Calculated properties

TiS2 (titanium(IV) sulfide) [P42/mnm], at 2 GPa by HISS -> volume 18.9 Å³ per atom [experimental value: TiS2 (C2/m) at ambient pressure: volume = 39.12 Å³/atom (diffraction)]
LiFeI4 [I-4] by TASK -> net moment 0.00 μB per atom
Ga2CaSiN4 [I-42m], at 6 GPa by DFT-r2SCAN -> change in volume -4.026 %
pyrite-type SiN2, +2% uniaxial strain along [111] by DFT-r2SCAN -> lowest optical phonon at the zone centre (negative if imaginary) 412.6 cm⁻¹, mean electronic relative permittivity 5.257, long-wavelength refractive index (mean over directions) 2.293, birefringence (extraordinary less ordinary index) 0.028
AlCa2Ba [P4/mmm], on the lattice of BaCa2Mg by vdW-DF-cx -> mean Fermi velocity 3.069 10⁵ m/s
Zn2AuTa3 [P4/mmm], on the lattice of Ta3CuZn2 by DFT-HSE06 -> density of states within about 0.2 eV of the Fermi level 0.346 states/eV per atom
Al4P2AsSb [P3m1] by r2SCAN+D3(BJ) -> calculated band gap 0.84 eV
Al2S2Se [Imm2] by DFT-PBEsol (remark: doubtful) -> mean electronic relative permittivity 5.523, long-wavelength refractive index (mean over directions) 2.350
AlTe (aluminium monotelluride) [Fmm2] by r2SCAN+D3(BJ) -> volume 31.7 Å³ per atom
As3PSe6 [Pm] by rVV10 -> shear modulus (Hill average) 18.59 GPa, Young's modulus (Hill average) 46.59 GPa, Poisson's ratio (Hill average) 0.253
scheelite-type yttrium vanadate [I41/a], +2% uniaxial strain along [001] by DFT-r2SCAN -> volume 11.9 Å³ per atom [experimental value: unstrained YVO4 (I41/amd): volume = 13.28 Å³/atom (diffraction)]
wurtzite ZnTe [P63mc], +3% biaxial strain in the (11-20) plane, other dimensions held by MACE-MPA-0 (machine-learned potential) (remark: without LO-TO splitting) -> top optical phonon 151 cm⁻¹ [experimental value: unstrained ZnTe (zinc blende, F-43m): highest zone-centre phonon = 177 cm⁻¹ (single crystal, 300 K, off-resonance Raman)]